fcc Ir (Fm-3m), +1.8% shear strain between [001] and [110] | RPBE | electronic density of states near the Fermi level (within about 0.2 eV): 0.984 states/eV per atom | average Fermi velocity: 7.437 10⁵ m/s | direction-averaged ω_p: 10.31 eV | direction-averaged ρλ: 3.751 10⁻¹⁶ Ω m² | strain energy: 3.807 meV/atom | shear stress τ: 4.446 GPa; vs experiment: Ir (Fm-3m): product of resistivity and mean free path 3.8 10⁻¹⁶ Ω m² (film, 295 K, by Fuchs' model, Fuchs-Sondheimer fit of resistivity against thickness)
defect chalcopyrite CdGa2Se4 (I-4) | PET-OMAD-S (machine-learned potential) | elastic stiffness constant C44: 28.68 GPa | ν_VRH: 0.263 | longitudinal acoustic velocity (polycrystalline average): 3.410 km s⁻¹ | transverse wave speed c_T in a polycrystalline solid: 1.933 km s⁻¹ | Debye temperature (elastic): 218.0 K